Simulation summary

PBEsol run on B₄Co₂FeNi in Amm2 finished: magnetization M = 0.04 μB per atom
PBEsol run on Cd₃HgS₄ in Pm finished: avg. NN distance at the S site (4 neighbors) = 2.528 Å
SevenNet-0 (machine-learned potential) run on AlCu₂InO₄ in C2/m, -1% biaxial strain in the (001) plane finished: mean atomic volume = 12.1 Å^3/atom
PBE+U run on Fe₂Li₅Ni₅O₁₂ in C2 finished: ΔHf = -1.61 eV/atom
PBE run on InN₂Sc in C2/m finished: mean atomic volume = 12.3 Å^3/atom
PBE+U run on CuFeO₆V₂ in R3 finished: computed lowest unoccupied minus highest occupied band energy on the Brillouin-zone sampling grid (can exceed the band gap, 0 if smaller than 0.1 eV) = 0.42 eV
MACE-MPA-0 (machine-learned potential) run on SiC in P-6m2 finished: energy difference ΔE with respect to the P3m1 phase = 1302 meV atom⁻¹
r²SCAN run on Al2AsSb in P-4m2 (remark: doubtful) finished: εs = 11.1
HSE06@PBE run on vacancy-ordered double perovskite Cs₂I₆Pt, +2.4% biaxial strain in the (001) plane, other dimensions held finished: computed lowest direct bandgap = 1.402 eV; vs experiment: unstrained Cs2I6Pt (Fm-3m): optical gap 1.3 eV (powder, UV-vis-NIR with integrating sphere)
rigid-ion Morse (force field) run on rutile GeO₂ in P4₂/mnm, +0.75% biaxial strain in the (110) plane finished: lowest zone-center optical phonon frequency (negative if imaginary) = 211.0 cm^-1
vdW-DF2 run on B₂NSb in Cmm2 finished: near-Fermi-level density of states (DOS, window half-width ≈ 0.2 eV) = 0.231 states/eV per atom, average Fermi velocity = 6.443 10⁵ m/s
PBE run on CoRh in P6̄m2 finished: mean atomic volume = 12.8 Å^3/atom
PET-OMat-S (machine-learned potential) run on Cl₆Rb₂ScTl in Fm3̄m finished: mean atomic volume = 34.4 Å^3/atom
PBE run on Ba₂Cu₃LaO₇ in Pmmm (remark: doubtful) finished: near-Fermi-level density of states (DOS, window half-width ≈ 0.4 eV) = 0.336 states/eV per atom
rSCAN run on Al4HfZrC5 in R3m, -1.2% biaxial strain in the (0001) plane finished: computed band-gap energy = 0.00 eV
WC run on F₃Ti, 2D form, +2% biaxial strain in its plane finished: near-Fermi-level density of states (DOS, window half-width ≈ 0.2 eV) = 0.984 states/eV per atom, near-EF spin polarization = 100 %, highest spin moment of any atom = 0.735 Bohr magnetons
PBE run on HfO₆RuSr₂ in P4/mmm, -3% biaxial strain in the (110) plane finished: magnetization M = 0.08 μB per atom
r²SCAN run on HgO₆Pt₃ in Cmmm finished: electron band mass = 5.69 m_0
PBE run on Ca₂LiNi₇ in P4̄m2 finished: a = 3.981 Å, unit cell dimension c = 9.515 Å
RPBE run on Cs2TaCl6 in Fm-3m finished: VRH Poisson's ratio = 0.304, isotropic aggregate VP = 2.068 km s⁻¹, polycrystalline transverse sound velocity = 1.098 km s⁻¹, θD from the mean sound velocity = 110.1 K
PBEsol run on Pb₄SSe₃ in P4/mmm, -4.5% uniaxial strain along [001] finished: mean transverse normal strain = 0.194 %
PET-MAD-S 1.6 (machine-learned potential) run on Ga4P2AsSb in Cm (remark: without LO-TO splitting) finished: ω_max(Γ) = 346 cm^-1
GFN1-xTB (tight binding) run on NbS₅SeW₂, 2D form, +3% uniaxial strain along a shortest lattice vector finished: near-Fermi-level density of states (DOS, window half-width ≈ 0.2 eV) = 0.596 states/eV per atom, energy relative to the unstrained structure = 6.448 meV atom⁻¹, in-plane uniaxial stress (+ tensile, − compressive) = 2.310 N/m
PBE run on CrS₂Tl in R3m finished: D_calc = 6.035 g/cc, ⟨dNN⟩ = 2.587 Å, a = 3.556 Å, unit cell dimension c = 24.16 Å, avg. NN distance at the Tl site (5 neighbors) = 3.220 Å; vs experiment: a = 3.538, c = 21.92 Å (diffraction)
CHGNet 0.3.0+D3(BJ) (machine-learned potential) run on S₃Se₅W₄ in Cm, +1.5% biaxial strain in the (100) plane finished: energy relative to the unstrained structure = 5.852 meV atom⁻¹, direction-averaged in-plane stress σip (positive for tension) = 3.478 GPa
PET-OMat-S (machine-learned potential) run on GaN₄ScY₂ in P4̄2m finished: Voigt–Reuss–Hill shear modulus = 42.75 GPa, polycrystalline Young's modulus (Hill) = 114.8 GPa, c11 = 167.5 GPa, c12 = 104.5 GPa, c13 = 101.2 GPa, c33 = 151.3 GPa
PBEsol run on GeHfO₈Si₂ in C2/m finished: εs = 18.0
r²SCAN run on RuTi in Pm3̄m, on the lattice of ZrRu finished: ⟨dNN⟩ = 2.824 Å, avg. NN distance at the Ti site (8 neighbors) = 2.824 Å
PBE run on BaPb in Cmcm, -0.8% biaxial strain in the (001) plane finished: near-Fermi-level density of states (DOS, window half-width ≈ 0.2 eV) = 0.413 states/eV per atom
LDA run on GeSc₂Se₂Te₂ in Imm2, -3% biaxial strain in the (001) plane finished: energy relative to the unstrained structure = 28.18 meV atom⁻¹, direction-averaged in-plane stress σip (positive for tension) = -6.345 GPa
SCAN run on InTe in C2/m finished: computed band-gap energy = 0.25 eV; vs experiment: InTe (I4/mcm): band gap 0.22 eV (polycrystal, optical absorption)
PW91 run on Cl₂MnS₄Sc₂ in I4/mmm, +2.25% shear strain between [110] and [001] finished: near-Fermi-level density of states (DOS, window half-width ≈ 0.2 eV) = 0.570 states/eV per atom, highest spin moment of any atom = 3.283 Bohr magnetons